First-principles data

LDA predicts that orthorhombic HfTa3Si4 (Pmm2) has a V/N of 15.6 Å^3/atom. r2SCAN predicts that rhombohedral Sc3InN4 (R-3m) has a V/N of 11.7 Å^3/atom. PBE predicts that monoclinic Pd3Cd3P2 (Pm) has a V/N of 18.6 Å^3/atom. rev-vdW-DF2 predicts that orthorhombic PbSiCSn (Pmm2) has a V/N of 22.7 Å^3/atom. r2SCAN gives monoclinic Na2CO3 (C2/m) a V/N of 11.3 Å^3/atom. Experiment gives it a volume of 11.39 Å³/atom (110 K, diffraction). PBE predicts that orthorhombic Mn (Fmmm) has a V/N of 11.2 Å^3/atom. Measurements on Mn (I-43m) find a volume of 12.21 Å³/atom (298 K, diffraction). Tersoff (force field) gives SiGe (P3m1) a V/N of 21.3 Å^3/atom. PET-OMat-S (machine-learned potential) gives tetragonal InGa2N3 (I-4m2) (-2% strain applied along the [001] axis) a V/N of 13.0 Å^3/atom.